Simulation summary

## Pd1 Rh2 (space group I4/mmm, no. 139), (100) facet, 6.7 Å film
BLYP results
average DOS within approximately ±0.2 eV of the Fermi level: 2.118 states/eV per atom

## 2H-niobium diselenide, scandium atom occupying a niobium lattice site, 12.5% Sc
v2-sregTM results
remark: doubtful: the cells may differ in a second way, such as a distortion that only some of them made, so their differences needn't come from the stated change
average DOS within approximately ±0.4 eV of the Fermi level: 0.575 states/eV per atom

## Ru2 V3 (space group P4/mmm, no. 123)
MACE-MPA-0 (machine-learned potential) results
isotropic shear modulus μ (Hill approximation): 82.86 GPa
Hill Young's modulus EH: 222.3 GPa
c11: 317.0 GPa
c12: 184.2 GPa
c13: 192.6 GPa
c33: 325.7 GPa

## P1 Sc1 Ti1 (space group P4/nmm, no. 129)
DFT (PBEsol) results
calculated VBM–CBM gap: 0.00 eV

## Ag1 Cu3 Hf3 In4 Mg4 Zr1 (space group R3m, no. 160)
BEEF-vdW results
remark: doubtful
average DOS within approximately ±0.4 eV of the Fermi level: 0.470 states/eV per atom

## Sc5Si3 (space group I4/mcm), (101) surface, 11.9 Å film
hybrid DFT (HSE06) results
average DOS within approximately ±0.2 eV of the Fermi level: 0.646 states/eV per atom

## ordered In0.75Ga0.25P0.25Sb0.75 (space group R3m, no. 160), silicon atom occupying a phosphorus lattice site, 1 in 4
r²SCAN+SOC results
average DOS within approximately ±0.4 eV of the Fermi level: 0.149 states/eV per atom

## Hf3Te2 (space group I4/mmm), Ti substituting for Hf (10-fold site), 16.7% Ti
r²SCAN+D3(BJ) results
average DOS within approximately ±0.4 eV of the Fermi level: 0.573 states/eV per atom

## β-Mn-type Pd3Ag2S
TASK results
average DOS within approximately ±0.4 eV of the Fermi level: 0.309 states/eV per atom

## Au4 Pt1 (space group I4/m, no. 87), (101) facet, 3.4 Å film
r²SCAN+SOC results
remark: doubtful: it includes the strain energy of another functional's geometry
E_surf: 1.29 J/m^2

## ordered YGa2Sc0.5Al0.5N4 (space group Amm2, no. 38)
HSE06+BSE results
reflectance R at λ = 589 nm: 19.59 %
RI at 589 nm: 2.588

## H1 S2 Ta1 (space group R3m, no. 160), iodine atom occupying a sulfur lattice site (site 1 of 2), 1 in 14
mBEEF results
remark: doubtful: it includes the strain energy of another functional's geometry
ΔE_sub: 2.29 eV

## Cu1 In1 Sn1 (space group P42/mmc, no. 131), (101) facet, 10.9 Å film
DFT (r2SCAN) results
average DOS within approximately ±0.2 eV of the Fermi level: 0.366 states/eV per atom

## Ga3 Pd1 Sc4 (space group P4/mmm, no. 123)
hybrid DFT (HSE06) results
calculated VBM–CBM gap: 0.00 eV

## Ag2 Ba3 Sn2, (001) slab, about 8 Å thick (on the ordered crystal's own axes), with Si for the outermost Sn
HSEsol results
calculated VBM–CBM gap: 0.00 eV

## 1T'-tantalum ditelluride
r²SCAN+D3(BJ) results
unit cell dimension a: 14.82 angstrom
unit-cell edge length b: 3.660 angstrom
lattice constant c: 9.452 angstrom
lattice angle β of the conventional cell: 111.4 deg
lab value: a = 14.76, b = 3.63, c = 9.32 Å (X-ray diffraction at room temperature, on the paper's own axes)

## 2H-barium nickelate (space group P63/mmc, no. 194), (11-20) facet, 11.2 Å film
hybrid DFT (HSE06) results
CBM depth below vacuum: 3.41 eV

## La6SiGe2Se3 (space group P-1)
DFT (PBEsol) results
calculated E_LUMO − E_HOMO: 0.000 eV

## Ti3TaC (space group C2/m), N substituting for C, 1 in 6
vdW-DF2 results
remark: doubtful: it includes the strain energy of another functional's geometry
ΔE_sub: -1.81 eV

## Al3 Ga2 In1 Sb6 (space group Pm, no. 6), thallium atom occupying a gallium lattice site (site 1 of 2), 1 in 8
r²SCANh results
calculated largest gap near EF: 1.395 eV
calculated E_LUMO − E_HOMO: 1.395 eV

## Mg6Pd2Zn (space group P-3m1)
DFT (PBEsol) results
average DOS within approximately ±0.2 eV of the Fermi level: 0.274 states/eV per atom
isotropic shear modulus μ (Hill approximation): 27.79 GPa
Hill Young's modulus EH: 72.94 GPa
c11: 123.9 GPa
c12: 52.23 GPa
c13: 26.61 GPa

## C1 Ga1 Hf2 (space group P63/mmc, no. 194), (11-20) facet, 6.5 Å film
hybrid DFT (HSE06) results
remark: doubtful: it includes the strain energy of another functional's geometry
E_surf: 2.41 J/m^2

## In1 Sr3 Zn1 (space group Cmcm, no. 63), (001) facet, 11.3 Å film
DFT (r2SCAN) results
E_vac − EF: 2.87 eV

## TiRu6Al5 (space group Cmmm), (010) surface, 12.7 Å film
r²SCAN+SOC results
average DOS within approximately ±0.2 eV of the Fermi level: 0.816 states/eV per atom

## Pd4 Si2 Sr1 (space group P42/mnm, no. 136), (001) facet, 5.6 Å film
DFT (r2SCAN) results
E_surf: 1.32 J/m^2

## Co1 Ti2 (space group I4/mmm, no. 139), (110) facet, 10.4 Å film
BEEF-vdW results
average DOS within approximately ±0.2 eV of the Fermi level: 1.061 states/eV per atom
near-EF spin polarization: 9.97 %
maximum atom-resolved spin moment: 0.511 μB

## Ag2 Al7 Sr1 Y2 (space group R-3m, no. 166), cadmium atom occupying an aluminum lattice site (7-fold site), 1 in 28
DFT (r2SCAN) results
ΔE_sub: 0.48 eV

## Ge1 Si13 (space group P1, no. 1), neutral silicon-site vacancy (site 3 of 7), 42-atom cell, Ge-rich
r²SCAN+SOC results
E_f: 3.87 eV

## Cd1 Cu1 Gd1 (space group P-62m, no. 189), (10-10) facet, 6.4 Å film
hybrid DFT (HSE06) results
remark: doubtful: it includes the strain energy of another functional's geometry
E_surf: 1.27 J/m^2

## Mg4 N8 Nb3 Zr1 (space group R-3m, no. 166), lead atom occupying a niobium lattice site, 1 in 6
r²SCAN+SOC results
average DOS within approximately ±0.4 eV of the Fermi level: 0.273 states/eV per atom

## Al7 Ni1 (space group Fm-3m, no. 225), neutral aluminum-site vacancy (next to 12 Al), 64-atom cell, Al-rich
BEEF-vdW results
E_f: 0.60 eV

## ordered ZrNb1.5Ta0.5Ge2 (space group Pm, no. 6)
SevenNet-l3i5 (machine-learned potential) results
vt (polycrystal): 2.643 km/s
Debye temperature from elastic constants: 337.1 K